Simulation summary

crystal & symmetry & case & functional & remark & result & observed \\
\hline
ordered Ba3In2As0.5P3.5 & P1, No. 1 & - & LDA & doubtful: it includes the strain energy of another functional's geometry & energy of mixing from Ba3In2P4 and Ba3In2As4 in the C2/c structure -3.135 meV/atom & - \\
SrGeSO6 & P312, No. 149 & - & r2SCAN+rVV10 & - & formation energy -1.9 eV/atom & - \\
Pb3ZnSTe2Se & Pm, No. 6 & - & HSE06 & - & formation energy -0.5 eV/atom & - \\
Ge2O3 & P21/c, No. 14 & - & BLYP & - & mean electron effective mass 0.95 m_e & - \\
3R-CuAlO2 & - & under uniaxial strain of +2% in the [0001] direction, other dimensions fixed & HSE06 & - & calculated smallest direct gap 4.024 eV & - \\
Rb2In2PbSn & P4mm & +1.8% shear strain between [001] and [110] & r2SCAN+rVV10 & doubtful & density of states within about 0.2 eV of the Fermi level 0.182 states/eV per atom & - \\
Cs2MgI4 & I4/mmm, No. 139 & - & r²SCAN & - & mean electron effective mass 0.47 m_e & - \\
Sr5Mg & P-6m2, No. 187 & - & r2SCAN+SOC & - & formation energy 0.1 eV/atom & - \\
chalcopyrite AgInSe2 & - & -3% strain applied along the [110] axis & r²SCAN & - & volume 28 Å³/atom & unstrained AgInSe2 (I-42d): volume = 27.27 Å³/atom (diffraction) \\
Cu2ZrP2 & P-3m1, No. 164 & +4.5% strain applied along the [0001] axis & vdW-DF3-opt1 & - & density of states within about 0.2 eV of the Fermi level 0.178 states/eV per atom & - \\
MgYPdRh & F-43m, No. 216 & - & LDA+SOC & - & density of states within about 0.2 eV of the Fermi level 0.480 states/eV per atom; mean Fermi velocity 4.514 10⁵ m/s & - \\
ordered Sn0.125Si0.875 & I-42m, No. 121 & -3% biaxial (001) strain at constant perpendicular cell length & TASK & - & calculated smallest direct gap 1.052 eV & - \\